First-principles data

Calculations on Ba2Pb2Sb2O (I4/mmm) with PBEsol yield a density of electronic states g(E) within roughly 0.2 eV on either side of the Fermi level of 0.186 states/eV per atom.
Calculations on Zr2PtS6 (P-31m) with HSE06+D3 yield a unit-cell parameter a of 6.156 Å, a lattice parameter c of 6.092 Å, a theoretical density of 4.733 g/cm³, an average nearest-neighbor distance ⟨dNN⟩ of 2.444 Å, a minimum first-shell distance around Pt of 2.413 Å and a first-shell Pt bond distance (max.) of 2.413 Å.
Calculations on CaAg2Si2 (I4/mmm) with vdW-DF-C09 yield a calculated bandgap of 0.0 eV.
With r2SCAN, we obtain for Ga3AlPAs3 (Pmm2) (+3% strain applied along the [100] axis) a calculated direct band gap of 1.345 eV.
Calculations on Zr3InN (Pm-3m) with PET-OMAD-S (machine-learned potential) yield a B0 of 133 GPa.
With HSE06, we obtain for vacancy-ordered double perovskite Cs2TeBr6 (Fm-3m) (-0.75% strain applied along the [001] axis) a calculated bandgap of 2.8 eV. In experiments on unstrained Cs2TeBr6 (Fm-3m), the optical gap is 2.68 eV (powder, UV-visible absorption).
Calculations on C14H8Se2 (P21/c) (+2% isotropic strain within the (100) plane) with GW (G0W0@r2SCAN) yield a calculated bandgap of 4.3 eV.
With PBEsol, we obtain for CoNi2Pd (P4/mmm) (+1% biaxial strain in the (001) plane) a mean atomic volume of 12 Å^3/atom.
Calculations on Fe (Fm-3m) (+1.5% uniaxial strain along [111]) with PBEsol yield a unit-cell parameter a of 3.419 Å, a theoretical density of 9.279 g/cm³, an average nearest-neighbor distance ⟨dNN⟩ of 2.404 Å, a minimum first-shell distance around Fe of 2.404 Å, a first-shell Fe bond distance (max.) of 2.432 Å and an average Poisson strain of -0.230 %. When unstrained Fe (cubic) is measured, the density is 7.86 g/cm³ (293 K). When unstrained Fe (fcc, Fm-3m) is measured, a = 3.59 Å (metastable fcc phase).
Calculations on ScCa2TaO6 (Fm-3m) with BEEF-vdW yield a lowest q = 0 optical phonon frequency ν_opt (minus sign if imaginary) of -216.0 cm-1.
Calculations on TlGeTe3 (P21/m) (at 0.5 GPa) with r2SCAN (remark: doubtful: the cells may differ in a second way, such as a distortion that only some of them made, so their differences needn't come from the stated change) yield a density of electronic states g(E) within roughly 0.2 eV on either side of the Fermi level of 0.391 states/eV per atom.
With SevenNet-l3i5 (machine-learned potential), we obtain for cubic PbHfO3 an energy relative to the P4mm phase of 22.15 meV atom⁻¹.
Calculations on C10H6Br2N4 (P-1) with HSE06+D3 yield a calculated bandgap of 2.4 eV.
Calculations on Li2InGaSe2Te2 (Fmm2) with PBEsol yield a relative energy E_rel (reference: C2 ordering) of 16.96 meV atom⁻¹.
Calculations on ScRu2BP (Cmcm) with MACE-MPA-0 (machine-learned potential) (remark: without LO-TO splitting) yield an ω_max(Γ) of 862 cm-1.
Calculations on FeNb2S6 (Cm) (-0.8% strain applied along the [010] axis) with r2SCAN+rVV10 yield a calculated bandgap of 1.2 eV.